Calculations on rhombohedral Pb₂Se₃ [R3̄m] with r²SCAN+rVV10 yield a lowest ω_opt(Γ) (< 0 if imaginary) of 36.90 cm^-1.
Calculations on Ge3SeTe2 [P3m1] with LDA yield an elastic stiffness coefficient c33 of 59.48 GPa, an elastic stiffness coefficient c44 of 41.33 GPa, a Poisson's ratio from the Hill-averaged bulk and shear moduli of 0.216, a longitudinal acoustic velocity (polycrystalline average) of 3.872 km s⁻¹, a polycrystalline transverse sound velocity of 2.331 km s⁻¹ and a θ_D from the mean sound velocity of 264.4 K.
With WC, we obtain for monoclinic PtPdSr₂As₂ [Pc] (remark: doubtful: it includes the strain energy of another functional's geometry) a heat of formation of -1.0 eV/atom.
With r²SCAN, we obtain for tetragonal Zr₃CuN₄ [I4/mmm] a heat of formation of -1.4 eV/atom.
With GW (G₀W₀@r²SCAN), we obtain for Rb2CaCd2Te4 [C2/m] a calculated minimum direct energy gap of 2.650 eV.
Calculations on monoclinic ReSnS₄ [Cm] with HSE06 (remark: doubtful: it includes the strain energy of another functional's geometry) yield a heat of formation of -0.2 eV/atom.
With PET-OMAD-S (machine-learned potential), we obtain for orthorhombic BaF2 [Pnma] (remark: without LO-TO splitting) a top zone-centre optical mode of 327 cm^-1. In experiments on BaF2 (fluorite, Fm-3m), the highest zone-centre phonon is 240.9 cm⁻¹ (single crystal, 300 K, Raman spectroscopy).
Calculations on monoclinic HfSi₄C₅ [Cm] with r²SCAN (remark: doubtful: it includes the strain energy of another functional's geometry) yield a heat of formation of 0.6 eV/atom.